monoclinic Fe<sub>5</sub>Ga<sub>2</sub>Si [C2/m, No. 12], (0 0 1)-oriented surface | r²SCAN | surface energy σ 1.57 J m⁻²
cubic CaPd<sub>7</sub> [Fm-3m, No. 225] | r²SCAN | net magnetization 0.00 Bohr magnetons per atom
tetragonal Y(CO<sub>3</sub>)<sub>2</sub> [I-42d, No. 122] | r²SCAN | net magnetization 0.11 Bohr magnetons per atom
orthorhombic NaC<sub>2</sub>H<sub>3</sub>N<sub>4</sub>·2H<sub>2</sub>O [Pnma, No. 62] | r²SCAN+rVV10, harmonic | lowest zone-center optical phonon frequency from r2SCAN (imaginary modes shown as negative) -99 cm⁻¹ | highest zone-centre mode frequency from r²SCAN, neglecting LO–TO splitting 3578 cm⁻¹ | ω<sub>min</sub> at cell-doubling q-points (r2SCAN, negative if imaginary) -99 cm⁻¹ | phonon ω<sub>min</sub> (r2SCAN, negative if imaginary, else 0) -99 cm⁻¹ | maximum phonon frequency (r2SCAN) 3593 cm⁻¹
monoclinic Mg<sub>2</sub>Sn<sub>2</sub>AsP<sub>3</sub> [C2, No. 5] | the RPA on the bulk modulus (on r²SCAN's orbitals) | B<sub>0</sub> (RPA) 65.1 GPa
monoclinic FeTi<sub>2</sub>O<sub>2</sub>(PO<sub>4</sub>)<sub>2</sub> [P2<sub>1</sub>/c, No. 14] | r²SCAN+U (remark: the magnetic order is undecided) | maximum local moment m<sub>max</sub> 3.49 Bohr magnetons | magnetic polarization J 0.27 T | E(lowest non-FM order) − E(FM) 0.0 meV per magnetic atom
cubic zirconia [Fm-3m, No. 225], (2 1 1)-oriented surface | r²SCAN | surface energy σ 1.41 J m⁻²; vs observed: ZrO2 (monoclinic, P21/c): mean surface energy 3.4 J/m² (surface enthalpy, anhydrous surface, averaged over facets, calorimetry on nanoparticles)
delafossite CuFeO2 [R-3m] | r²SCAN+U | maximum local moment m<sub>max</sub> 4.00 Bohr magnetons | magnetic polarization J 0.00 T | E(lowest non-FM order) − E(FM) -10 meV per magnetic atom; vs observed: ordered moment 4.4 μB (delafosite, for Fe), saturation moment per atom 1.25 μB (delafossite, rhombohedral, powder, in a saturating field, 8 K, pulsed-field magnetization)
CaBe2Ge2-type BaPt<sub>2</sub>As<sub>2</sub>, (1 1 3)-oriented surface | r²SCAN | surface energy σ 0.58 J m⁻²
orthorhombic BaSiN<sub>2</sub> [Cmce, No. 64] | r²SCAN | bulk modulus B<sub>0</sub> 103 GPa
tetragonal Ag<sub>2</sub>MgGeS<sub>4</sub> [P-42m, No. 111] | r²SCAN | shear modulus μ 18 GPa | elastic modulus 48 GPa
triclinic Cs<sub>2</sub>Li<sub>2</sub>GeO<sub>4</sub> [P-1, No. 2] | r²SCAN | density 4.59 g/cc | energy relative to competing phases -23 meV atom⁻¹ | cohesive energy per atom 4.17 eV per atom
rhombohedral CaSn(BO<sub>3</sub>)<sub>2</sub> [R-3, No. 148] | r²SCAN | cell volume per atom 11.0 Å³/atom; vs observed: volume 10.96 Å³/atom (diffraction)
monoclinic Cs<sub>2</sub>Sr<sub>3</sub>I<sub>8</sub> [C2/m, No. 12] | HSE06 | calculated lowest direct bandgap 5.07 eV
tetragonal LaNb<sub>4</sub>O<sub>6</sub> [P4/mmm, No. 123] | r²SCAN | density 7.20 g/cc | energy relative to competing phases 81 meV atom⁻¹ | cohesive energy per atom 6.89 eV per atom | N(E<sub>F</sub>) 0.38 per eV per atom
cubic MgZn<sub>3</sub>S<sub>4</sub> [P-43m, No. 215], (1 0 0)-oriented surface | r²SCAN | surface energy σ 0.75 J m⁻²
trigonal Ba<sub>2</sub>H<sub>3</sub>Br [P-3m1, No. 164] | r²SCAN | shear modulus μ 18 GPa | elastic modulus 46 GPa
monoclinic Fe<sub>3</sub>Al<sub>8</sub> [C2/c, No. 15] | r²SCAN | density 4.27 g/cc | energy relative to competing phases 10 meV atom⁻¹ | cohesive energy per atom 4.11 eV per atom | N(E<sub>F</sub>) 0.25 per eV per atom
monoclinic CoTaTe<sub>2</sub> [P2<sub>1</sub>/c, No. 14] | r²SCAN+rVV10 | maximum local moment m<sub>max</sub> 1.05 Bohr magnetons | magnetic polarization J 0.00 T | abs((N_↑ − N_↓)/(N_↑ + N_↓)) at E<sub>F</sub> 0.00 % | E(lowest non-FM order) − E(FM) -21 meV per magnetic atom
CaFeO(AsO4) [P212121] | HSE06 | calculated lowest direct bandgap 3.42 eV | density 4.09 g/cc | energy relative to competing phases 51 meV atom⁻¹
rhombohedral NaInSe<sub>2</sub> [R-3m, No. 166] | the relaxation of a second structure type (r²SCAN) | calculated chalcopyrite-phase band gap E<sub>g</sub> with the functional used 1.96 eV
monoclinic ScIrO<sub>4</sub> [P2/c, No. 13] | r²SCAN | cell volume per atom 11.3 Å³/atom
orthorhombic Ti<sub>3</sub>CuGa<sub>2</sub> [Cmmm, No. 65], (0 1 0)-oriented surface | r²SCAN | electron work function 4.17 eV
tetragonal ZrVSi [P4/nmm, No. 129] | r²SCAN | density 5.78 g/cc | energy relative to competing phases -68 meV atom⁻¹ | cohesive energy per atom 5.82 eV per atom | N(E<sub>F</sub>) 0.43 per eV per atom